| Crystal | Symmetry | System | Functional | Atomic volume [Å3/atom] | measured |
|---|---|---|---|---|---|
| NaCaGd2Y3O5Br2Cl4 | Cm | - | r2SCAN | 22.0 | - |
| AlTi2N3 | Cmcm | - | r2SCAN | 9.6 | - |
| Ti3NbMn6Al2 | P3m1 | - | r2SCAN | 14.6 | - |
| VW2 | Fmmm | - | r2SCAN | 15.0 | - |
| Sc6O5 | Cmmm | - | r2SCAN | 12.1 | - |
| Ru2O3(SO3) | P-1 | - | r2SCAN+rVV10 | 12.1 | - |
| YBe4Al | F-43m | - | r2SCAN | 13.0 | - |
| Sr4ON2 | P63/mmc | - | r2SCAN | 23.0 | - |
| FeRhGa2 | I4/mmm | - | r2SCAN | 13.3 | - |
| MgTa2O6 | C2/m | spin polarization neglected | r2SCAN | 13.9 | MgTa2O6 (P42/mnm): volume = 11.38 Å³/atom (diffraction) |
| Nb2VO6 | P42/mnm | - | r2SCAN+U | 11.6 | - |
| Fe2O3 | Imma | - | r2SCAN+U | 11.0 | Fe2O3 (R-3c): volume = 10.06 Å³/atom (diffraction) |
| LaCu3O6 | Cccm | - | r2SCAN | 13.9 | - |
| Tl2HgCd3Te5 | Cm | - | r2SCAN+rVV10 | 34.1 | - |
| Li3NbO4 | P-1 | - | r2SCAN | 11.1 | Li3NbO4 (C2/m): volume = 9.39 Å³/atom (20 K, diffraction) |
| RbNaCoMnSe3 | Pccn | - | r2SCAN | 25.9 | - |
| Mg3TiPd2 | Fd-3m | - | r2SCAN | 18.1 | - |
| Na2Mg6(CO3)7 | P-3c1 | - | HSE06 | 9.6 | - |
| V4HO4(PO4) | P4/n | - | r2SCAN+U | 11.8 | - |
| Ti4CuO2 | Cmcm | - | r2SCAN | 12.0 | - |
| La3BiS3 | Cc | spin polarization neglected | r2SCAN+rVV10 | 26.5 | - |
| Ga2SnVO4 | P1 | - | r2SCAN+U+rVV10 | 13.3 | - |
| Cs2Se2O7 | P1 | - | r2SCAN | 21.5 | - |
| MgAl2SiO6 | Pnma | - | r2SCAN | 9.2 | - |